columbium in No. 229, Fe_Nb, 1 in 32
functional: LDA
remark: doubtful: it includes the strain energy of another functional's geometry
energy of substitution: 0.0 eV

NaGeSb in No. 186, Si_Sb, 1 in 8
functional: GGA-PBEsol
computed HOMO-LUMO gap: 0.000 eV

zinc-blende CdS in F-43m
functional: PET-MAD-S 1.6+D3(BJ) (machine-learned potential)
mean atomic volume: 25 Å³ per atom
measured: volume = 24.81 Å³/atom (diffraction)

Zr5Ni2 in C2/c
functional: SevenNet-0 (machine-learned potential)
bulk modulus B: 107 GPa

WP2 in C2/m, Bi substituting for P (6-fold site), 1 in 24
functional: r2SCAN+SOC
remark: doubtful: it includes the strain energy of another functional's geometry
energy of substitution: 3.3 eV

YCuPb, film with its surfaces parallel to the (10-10) planes, about 8 Å thick, with Ni for the outermost Cu
functional: r²SCAN
DOS near E_F (about ±0.2 eV): 0.682 states/eV per atom

PtCu5Ni in No. 1
functional: LDA
remark: doubtful: it includes the strain energy of another functional's geometry
E_mix (ref. PtNi6 and PtCu6, both R-3): 6.689 meV atom⁻¹

cotunnite PbCl2 in Pnma, (001) surface, 19.9 Å film
functional: r²SCAN
computed electronic band gap: 3.3 eV
measured: PbCl2 (Pnma): band gap = 4.86 eV (probably a direct gap, at an unstated temperature, from optical spectra, on microcrystals embedded in NaCl)

U2Ni3Al in P63/mmc, (10-10) surface, 8.9 Å film
functional: GGA-PBEsol
electron work function: 3.4 eV

η-Ti3Cu3O, C_O, 1 in 4
functional: r²SCAN
cell parameter a: 11.19 Å
doped-site bond distance d_avg, averaged over the 6 nearest neighbours: 2.090 Å
ΔV/V (per-atom volumes): 0.574 %

(1 0 0) TiIrCoGe surface in No. 119, 5.8 Å film
functional: GGA-PBEsol
surface energy per unit area: 2.4 J/m²

ordered In0.25Ga0.5Al0.25As in No. 111, Sn_In, 1 in 4
functional: HSE
remark: doubtful: it includes the strain energy of another functional's geometry
energy of substitution: 1.6 eV

TaIrO4 in No. 12
functional: LDA
remark: doubtful: it includes the strain energy of another functional's geometry
heat of formation: -2.1 eV per atom

hafnium pentatelluride in No. 8, 2D sheet, 2 layers
functional: N12-SX
computed E_g (direct): 0.857 eV
measured: bulk HfTe5 (Cmcm): band gap = 0.01 eV (single crystal, 4.2 K, magneto-infrared Landau level spectroscopy)

(10-10) Ti2InN surface in No. 194, 13.2 Å film
functional: r2SCAN+SOC
DOS near E_F (about ±0.2 eV): 0.746 states/eV per atom

TiMo2Al in F-43m, Ni substituting for Al, 1 in 16
functional: LDA
DOS near E_F (about ±0.4 eV): 0.845 states/eV per atom

MgLaCuZn in F-43m, (110) surface, 9.7 Å film
functional: HISS
DOS near E_F (about ±0.2 eV): 0.436 states/eV per atom

CsK2Br3 in No. 164, Se_Br (next to 6 K), 1 in 12
functional: vdW-DF-cx
remark: doubtful: it includes the strain energy of another functional's geometry
energy of substitution: 3.2 eV

Nb3MoCo8 in Cm, neutral Nb-on-Co antisite (site 6 of 6), 36-atom cell, from the pure elements
functional: HSE
remark: doubtful: it includes the strain energy of another functional's geometry
defect formation enthalpy ΔH_f: -0.9 eV

Sr2MnPt7P3 in No. 22, B_P (4-fold site), 1 in 6
functional: PBEsol+DMFT
largest paramagnetic-state d-shell local moment at long times: 4.181 Bohr magnetons
largest instantaneous d-shell moment m_inst: 4.252 Bohr magnetons

zinc-blende aluminium arsenide, Li_Al, 1 in 16
functional: r²SCAN
energy of substitution: 2.3 eV

(0 0 1) In2S2Se surface in No. 15, 8.9 Å film
functional: r²SCAN
E_vac − E_VBM: 6.7 eV

AlNbCN in No. 156, V_Al[0], 36-atom cell, from the pure elements
functional: SevenNet-l3i5 (machine-learned potential)
defect formation enthalpy ΔH_f: 3.5 eV

Pd6AlSn2 in P-62m, Zn substituting for Sn, 25% Zn
functional: r2SCAN+SOC
DOS near E_F (about ±0.4 eV): 0.363 states/eV per atom